First-principles data

IrO2 [P42/mnm] by optB86b-vdW => magnetic moment per atom 0.00 Bohr magnetons per atom
lithium manganese(II) phosphate (LiMnPO4) [Pnma] by r2SCANh (remark: in its own antiferromagnetic order) => magnetic moment per atom 0.00 Bohr magnetons per atom
Rh2Si [Pnma] by vdW-DF2 => magnetic moment per atom 0.00 Bohr magnetons per atom
Heusler Co2FeGe [Fm-3m] by B3LYP => magnetic moment per atom 1.50 Bohr magnetons per atom; vs observed: saturation moment per atom 1.385 μB (full-Heusler)
C1b MnPtSn by optB86b-vdW => magnetic moment per atom 1.20 Bohr magnetons per atom; vs observed: saturation moment per atom 1.17 μB (C1b)
gadolinium copper oxide (Gd2CuO4) [I4/mmm] by PBE0 (remark: in its own antiferromagnetic order) => magnetic moment per atom 0.00 Bohr magnetons per atom
NiO [Fm-3m] by revPBE (remark: in its own antiferromagnetic order) => magnetic moment per atom 0.00 Bohr magnetons per atom
rutile manganous fluoride by LDA (remark: in its own antiferromagnetic order) => magnetic moment per atom 0.00 Bohr magnetons per atom